DFT results

According to PBEsol, an isolated sheet of bismuth bromide has an electron affinity χ of 4.20 eV.

According to r2SCAN, InLi3 (I4/mmm, no. 139) has a ΔE_f of -0.28 eV per atom.

At the PBEsol level, MgLaLuO4 (I4mm) shows a V/N of 12.4 A^3/atom.

According to SevenNet-l3i5 (machine-learned potential), Ba2MoO8RuSr2 (Amm2, no. 38) ((001) biaxial strain, ε = +1%) has a V/N of 15.6 A^3/atom.

According to PBE, O4SiSn (Cmmm, no. 65) has a ρ of 5.708 g/cm^3, a mean NN distance of 1.854 Å, a cell length a of 6.328 Å, a lattice parameter b of 6.506 Å, a c lattice constant of 2.979 Å and an average of the 6 shortest interatomic distances from the Sn site of 2.059 Å.

According to SevenNet-0 (machine-learned potential), an isolated sheet of germanium monoxide (remark: without LO-TO splitting) has a highest optical phonon frequency at Γ of 441 1/cm.

In the lab, unstrained Zn2InGaO5 (P63/mmc) shows an electron mass of 0.2 m_e (Seebeck coefficient against carrier density). At the PBEsol level, Zn2InGaO5 (P63/mmc) (+3% biaxial strain in the (0001) plane) shows a m_e* of 0.18 m_0.

According to LDA, YScAs2 (P4/mmm) (remark: without LO-TO splitting) has a highest optical phonon frequency at Γ of 244 1/cm.

According to MACE-MPA-0 (machine-learned potential), HfNi2Si2 (I4/mmm) (+1% uniaxial strain along [001]) has a V/N of 13.7 A^3/atom.

At the PBEsol level, CdMg2O3 (Immm, no. 71) ((001) biaxial strain, ε = -1.5%) shows a V/N of 10.5 A^3/atom.

In the lab, ZrGeO4 (I41/a) at ambient pressure shows a volume of 10.41 Å³/atom (diffraction). According to r2SCAN, zirconium germanate (P21/m, no. 11) (under 6 GPa pressure) has a V/N of 10.9 A^3/atom.

According to AM05, Al5InSb6 (P31m, no. 157) ((10-10) biaxial strain, ε = +2.4%) has a hole effective mass m_h* harmonically averaged over directions of 0.136 m_0, a strain energy of 11.30 meV per atom and a half-trace of the in-plane stress tensor (compression negative) of 2.411 GPa.

When Ni2SiO4 (Fd-3m) is measured, the volume is 9.30 Å³/atom (296 K, diffraction). According to PBEsol, nickel orthosilicate spinel has a V/N of 9.2 A^3/atom.

Experiment gives YBO3 (Cmcm) a volume of 10.89 Å³/atom (diffraction). At the r2SCAN level, YBO3 (Pm-3m) shows a V/N of 8.3 A^3/atom.

As measured, Cu (Fm-3m) has a shear modulus of 44 GPa (fcc), a Young's modulus of 130 GPa (soft), a C11 of 168.3 GPa (fcc) and a C12 of 125 GPa (single crystal, 0 K). According to r2SCAN, fcc copper has a DOS near E_F (about ±0.2 eV) of 0.286 states/eV per atom, an avg. Fermi velocity v_F of 11.39 10⁵ m/s, an isotropic shear modulus μ (Hill approximation) of 57.44 GPa, a Young's modulus (Voigt–Reuss–Hill average) of 154.2 GPa, an elastic stiffness constant C11 of 200.7 GPa and an elastic stiffness constant C12 of 143.7 GPa.

At the PBE level, MgO3Zn2 (Cmc21, no. 36) ((010) biaxial strain, ε = -1%) shows a m_e* of 0.23 m_0.